Task: estimate the MACE-MPA-0 (machine-learned potential) result for trigonal W₂Mo (P-3m1) (remark: without LO-TO splitting).
Answer: highest Γ-point phonon frequency 225 1/cm

Task: estimate the PET-OMAD-S (machine-learned potential) result for CuAu-ordered GaP₀.₅As₀.₅ (P-4m2) (remark: without LO-TO splitting).
Answer: highest Γ-point phonon frequency 340 1/cm

Q: What does Stillinger-Weber (force field) give for trigonal ordered Hg₀.₅Zn₀.₅Se (P3m1) (remark: without LO-TO splitting)?
A: The highest Γ-point phonon frequency is 317 1/cm.

Q: What does DFT (PBE) give for zinc-blende aluminum arsenide ((110) plane strained biaxially by +1.5%, remaining dimensions unchanged) (remark: without LO-TO splitting)?
A: The highest Γ-point phonon frequency is 336 1/cm.
When unstrained AlAs (zinc blende, F-43m) is measured, the highest zone-centre phonon is 363 cm⁻¹ (Raman).

Q: What does PET-OMAD-S (machine-learned potential) give for orthorhombic iron diselenide (remark: without LO-TO splitting)?
A: The highest Γ-point phonon frequency is 304 1/cm.

Task: estimate the DFT (r2SCAN) result for trigonal TiCu (P3m1) (remark: without LO-TO splitting).
Answer: highest Γ-point phonon frequency 275 1/cm

Task: estimate the DFT (PBEsol) result for delafossite LaCuO₂ (R-3m) (pressurized to 8 GPa) (remark: without LO-TO splitting).
Answer: highest Γ-point phonon frequency 696 1/cm
As measured, LaCuO2 (3-layer polytype, R-3m) at ambient pressure has a highest zone-centre phonon of 652 cm⁻¹ (powder, Raman).

Q: What does DFT (PBEsol) give for β1-Cu₃Al (Fm-3m) (+1.6% biaxial strain parallel to (001)) (remark: without LO-TO splitting)?
A: The highest Γ-point phonon frequency is 298 1/cm.

Task: estimate the DFT (PBEsol) result for trigonal Ir₂CuAl (P3m1) (remark: without LO-TO splitting).
Answer: highest Γ-point phonon frequency 345 1/cm

Q: What does SevenNet-l3i5 (machine-learned potential) give for TaRhCo2 (P4/mmm) (remark: without LO-TO splitting)?
A: The highest Γ-point phonon frequency is 227 1/cm.

Q: What does WC give for beta-Sn (I41/amd) (+1.6% biaxial strain in the (001) plane) (remark: without LO-TO splitting)?
A: The highest Γ-point phonon frequency is 116 1/cm.
When Sn (β-Sn, I41/amd) is measured, the highest zone-centre phonon is 126.6 cm⁻¹ (Γ5 mode, zero-pressure value of fit to pressure data, Raman spectroscopy).

Q: What does DFT (PBE) give for InAlO3 (R3m) (remark: without LO-TO splitting)?
A: The highest Γ-point phonon frequency is 631 1/cm.

Q: What does DFT (PBEsol) give for beta-potassium bismuth sulfide (remark: without LO-TO splitting)?
A: The highest Γ-point phonon frequency is 251 1/cm.

Q: What does DFT (PBEsol) give for NaCl-type barium sulfide (pressurized to 3 GPa) (remark: without LO-TO splitting)?
A: The highest Γ-point phonon frequency is 166 1/cm.
In the lab, BaS (Fm-3m) at ambient pressure shows a highest zone-centre phonon of 150 cm⁻¹ (infrared reflection TO mode).

Q: What does DFT (PBEsol) give for rutile zinc fluoride (+1% biaxial strain parallel to (001)) (remark: without LO-TO splitting)?
A: The highest Γ-point phonon frequency is 496 1/cm.
In the lab, unstrained ZnF2 (rutile, P42/mnm) shows a highest zone-centre phonon of 522 cm⁻¹ (B2g Raman).

Q: What does DFT (PBEsol) give for tetragonal Ti₂HfC₃ (I4/mmm) (remark: without LO-TO splitting)?
A: The highest Γ-point phonon frequency is 677 1/cm.